Computed values

Pd2CdAl3 (Fmm2) | PET-OMat-S (machine-learned potential) | ΔHf -0.4 eV per atom
Al4PAs3 (Amm2) | DFT (PBE) | calculated E_gap 1.3 eV
zincblende Sn0.5Ge0.5 | DFT (PBE) | compression modulus 44 GPa
rhombohedral As2PbS2Te2 (R-3m, rhombohedral) | DFT-LDA | frequency of the lowest Γ-point optical mode (negative values denote imaginary frequencies) 41.84 1/cm
MnNiPI (P3m1) | DFT (PBEsol) | magnetic moment 0.8 μ_B/atom
orthorhombic Al2HfMgO6 (Pmma, orthorhombic), Pmma order with 33% unlike pairs | DFT (PBE) | mass per unit volume 6.020 g/cm^3 | mean nearest-neighbour (NN) spacing 1.901 Å | unit-cell edge length a 5.168 Å | lattice constant b 7.576 Å | lattice parameter c 4.970 Å
orthorhombic NbO4V (Pmma, orthorhombic) | HSE06 hybrid DFT | magnetic moment 0.3 μ_B/atom
orthorhombic ordered Sn0.75Si0.25O2 (Cmmm, orthorhombic), +3% biaxial strain in the (100) plane, other dimensions held | DFT (PBE) | mh* (harmonic average over directions) 1.694 m_e | mean in-plane stress σ∥ (positive = tensile) 13.33 GPa
rhombohedral ordered TaS0.5Se1.5 (R3m, rhombohedral), +3% biaxial strain in the (0001) plane | PBE+D3(BJ) (remark: doubtful) | density of electronic states g(E) within roughly 0.4 eV on either side of the Fermi level 0.608 states/eV per atom
hexagonal CTiZr2 (P6_3/mmc, hexagonal), +1.6% biaxial strain in the (0001) plane | PET-OMat-S (machine-learned potential) | cell volume per atom 18 A^3/atom
orthorhombic GeSi3Sn2 (Imm2, orthorhombic) | DFT (PBEsol) | ΔHf 0.1 eV per atom
orthorhombic ordered Sn0.5Ge0.5O2 (Cmmm, orthorhombic) | RPBE | cell volume per atom 11 A^3/atom
trigonal MgO3Zn2 (P3m1, trigonal) | DFT (PBE) | calculated E_gap 1.3 eV [experiment: MgO3Zn2 (alloy, P63mc): band gap = 3.99 eV (film, optical transmission)]
B6N5P (P-62m) | DFT-LDA | cell volume per atom 10 A^3/atom
cubic Bi2Sn3 (Pn-3m, cubic), +4.5% uniaxial strain along [111] | MACE-MPA-0 (machine-learned potential) | cell volume per atom 39 A^3/atom
rhombohedral CGeSiSn (R3m, rhombohedral), -1.2% biaxial strain in the (10-10) plane | DFT (PBE) | density of electronic states g(E) within roughly 0.2 eV on either side of the Fermi level 0.222 states/eV per atom | strain energy 2.659 meV atom⁻¹ | mean in-plane stress σ∥ (positive = tensile) -1.912 GPa
orthorhombic B4Dy4Fe13 (Cmmm, orthorhombic) | DFT (PBE) | unit-cell edge length a 12.23 Å | lattice constant b 12.24 Å | lattice parameter c 3.955 Å
rhombohedral calcium chloride (R-3m, rhombohedral) | PBE+D3(BJ) | static k value 6 [experiment: CaCl2 (deformed rutile, Pnnm): static permittivity = 10.5]
rhombohedral Ga2Se2Te (R-3m, rhombohedral) | PBE+D3(BJ) | ΔHf -0.4 eV per atom
nickel | WC | compression modulus 212 GPa [experiment: bulk modulus = 180 GPa (fcc, approximate value)]
cubic ordered Ba0.5Ca0.5Zr0.5Ti0.5O3 (F-43m, cubic), on the lattice of BaSrZrTiO6 | DFT (PBEsol) | frequency of the lowest Γ-point optical mode (negative values denote imaginary frequencies) -155.9 1/cm | average high-frequency dielectric constant 5.551
tetragonal CoFe6Pt (P4/mmm, tetragonal), +1.6% biaxial strain in the (100) plane, other dimensions held | DFT (PBEsol) | magnetic moment 2.3 μ_B/atom
ScYAl2N4 (P4/mmm) | r2SCAN meta-GGA (remark: without LO-TO splitting) | highest optical phonon frequency at Γ 781 1/cm
dhcp aluminum | MEAM (force field) (remark: without LO-TO splitting) | highest optical phonon frequency at Γ 307 1/cm